With r²SCAN+U, we obtain for KPu$_{4}$Cl$_{12}$ (space group Im-3, #204) a calculated energy gap of 0.00 eV.

With hybrid DFT (HSE06), we obtain for YBiBr$_{6}$ (space group C2, #5) a calculated energy gap of 4.39 eV.

Calculations on La$_{2}$MgRuC (space group P4/mmm, #123) with DFT (r2SCAN) yield a calculated energy gap of 0.00 eV.

Calculations on Ba$_{2}$AuGaTe$_{5}$ (space group Cmc2$_{1}$, #36) with hybrid DFT (HSE06) yield a calculated energy gap of 0.00 eV.

Calculations on Np(PO$_{4}$)F (space group C2/m, #12) with DFT (r2SCAN) yield a calculated energy gap of 1.50 eV.

With DFT (r2SCAN), we obtain for Li$_{2}$Rh$_{2}$P (space group P4/mbm, #127) a calculated energy gap of 0.00 eV.

With hybrid DFT (HSE06), we obtain for Y(SeH)Se (space group Pmn2$_{1}$, #31) a calculated energy gap of 2.43 eV.

Calculations on SrNiRu$_{2}$O$_{8}$ (space group C2/m, #12) with hybrid DFT (HSE06) yield a calculated energy gap of 2.13 eV.

With hybrid DFT (HSE06), we obtain for TlEuOs$_{2}$O$_{8}$ (space group C2/c, #15) a calculated energy gap of 0.28 eV.

With DFT (r2SCAN), we obtain for Ti$_{2}$Pd$_{3}$Zn (space group P4mm, #99) a calculated energy gap of 0.00 eV.

Calculations on CsLiSO4 (space group Pnma) with hybrid DFT (HSE06) yield a calculated energy gap of 7.13 eV.

With hybrid DFT (HSE06), we obtain for KTl$_{3}$In$_{2}$I$_{6}$ (space group C2/m, #12) a calculated energy gap of 2.43 eV.

With DFT (r2SCAN), we obtain for CuAg9 (space group Cmmm) a calculated energy gap of 0.00 eV.

Calculations on LuFe$_{2}$O$_{4}$ (space group Pm, #6) with hybrid DFT (HSE06) yield a calculated energy gap of 1.55 eV. Experimentally, LuFe2O4 (R-3m) has a band gap of 0.5 eV (optical spectroscopy).

Calculations on Cs$_{4}$Ca$_{3}$Cl$_{10}$ (space group I4/mmm, #139) with hybrid DFT (HSE06) yield a calculated energy gap of 6.65 eV.

Calculations on Cs$_{3}$KPu$_{2}$Br$_{9}$ (space group C2/m, #12) with hybrid DFT (HSE06) yield a calculated energy gap of 0.00 eV.

With hybrid DFT (HSE06), we obtain for C10H14Cu2I2N4Se2 (space group P21/c) a calculated energy gap of 3.55 eV.

With hybrid DFT (HSE06), we obtain for BaAgNbSe$_{4}$ (space group P2$_{1}$/m, #11) a calculated energy gap of 2.10 eV.

With DFT (r2SCAN), we obtain for ThOs$_{2}$B$_{2}$ (space group Fddd, #70) a calculated energy gap of 0.00 eV.

Calculations on TiMnFeGe (space group F-43m, #216) with DFT (r2SCAN) yield a calculated energy gap of 0.00 eV.

With hybrid DFT (HSE06), we obtain for SrCoN (space group P42/mmc) a calculated energy gap of 0.62 eV.

With hybrid DFT (HSE06), we obtain for BaMnS3 (space group C2/c) a calculated energy gap of 0.85 eV.

With hybrid DFT (HSE06), we obtain for RbLi2IBr2 (space group P21/m) a calculated energy gap of 5.36 eV.

Calculations on Sr$_{3}$In$_{2}$O$_{6}$ (space group I4/mmm, #139) with hybrid DFT (HSE06) yield a calculated energy gap of 2.23 eV.